Calculated properties

Within PBEsol+D3(BJ), CaCdS2O8 (Amm2) is found to have a mean electron mass of 0.49 electron masses.

Within PBE, Mg6CdZnO8 (C2/m) (uniaxially strained by +1.5% along [100]) is found to have a lattice constant a of 20.50 Å, a lattice constant b of 3.045 Å, a lattice constant c of 5.296 Å, a density of 4.557 g/cm³, a mean distance to the nearest neighbour of 2.137 Å and a shortest distance from Zn to its first shell of neighbours of 2.198 Å.

Ag2PdPbO4 (I-4m2) (at 3 GPa) was studied in PBEsol, where its change in volume equals -3.027 %.

Within PBEsol, Fe2Co2Pt (R3m) is found to have a computed band gap of 0.00 eV.

Within r2SCAN, In6P2As3Sb (P3m1) is found to have a density of states within about 0.4 eV of the Fermi level of 0.412 states/eV per atom.

SnGeSi2O8 (Pm) was studied in PBE, where its hole mass (harmonic mean over directions) equals 1.415 m_e.

SrAl2ZrO6 (I-42m) (under 10 GPa) was studied in GW (G0W0 from PBE), where its computed band gap equals 4.51 eV.

NbWS3Se (P3m1) was studied in rev-vdW-DF2, where its lattice constant a equals 3.280 Å, its lattice constant c equals 12.38 Å, its density equals 6.507 g/cm³ and its mean distance to the nearest neighbour equals 2.467 Å.

Within LDA, CuPt-ordered InGaSb2 (R3m) (-1% biaxial strain in the (0001) plane) is found to have an energy relative to the unstrained cell of 2.028 meV/atom and a mean in-plane stress, positive in tension of -1.083 GPa.

PtS2 (P-3m1) was studied in r2SCAN+rVV10 (remark: doubtful: it includes the strain energy of another functional's geometry), where its energy of formation equals -0.50 eV per atom. Experiment gives it a formation enthalpy of -110.5 kJ/mol, or -0.3818 eV/atom (298 K).

Within rSCAN, ordered Cd0.5Zn0.5S (P3m1) (remark: doubtful: it includes the strain energy of another functional's geometry) is found to have an energy of formation of -0.88 eV per atom.

Si4C3Ge (Amm2) (under uniaxial strain of +2% in the [001] direction, other dimensions fixed) was studied in r2SCAN, where its density of states within about 0.2 eV of the Fermi level equals 0.096 states/eV per atom, its energy relative to the unstrained cell equals 4.445 meV/atom and its uniaxial stress, positive in tension equals 5.701 GPa.

Within PBE, Pb3CdSn2Te6 (Amm2) (under biaxial strain of -3% in the (100) plane, other dimensions fixed) is found to have a mean distance to the nearest neighbour of 3.065 Å, a shortest distance from Te to its first shell of neighbours of 2.977 Å and a longest distance from Te to its first shell of neighbours of 3.241 Å.

GaAlO3 (R-3) was studied in PET-OMAD-S (machine-learned potential), where its volume equals 9.1 Å³ per atom.

C40 TiSi2 (P6222) was studied in PBEsol, where its density of states within about 0.2 eV of the Fermi level equals 0.419 states/eV per atom, its shear modulus (Hill average) equals 122.7 GPa, its Young's modulus (Hill average) equals 291.0 GPa, its elastic constant C11 equals 343.0 GPa, its elastic constant C12 equals 57.60 GPa and its elastic constant C13 equals 43.49 GPa. In the lab, TiSi2 (Fddd) shows a shear modulus of 116.9 GPa (single crystal, Hill average of Nakamura's measured elastic constants) and a Young's modulus of 258.9 GPa (293 K).

rhombohedral KNbO3 was studied in optB88-vdW (remark: without LO-TO splitting), where its top optical phonon equals 573 cm⁻¹. In the lab, it shows a highest zone-centre phonon of 600 cm⁻¹ (A1(TO) frequency).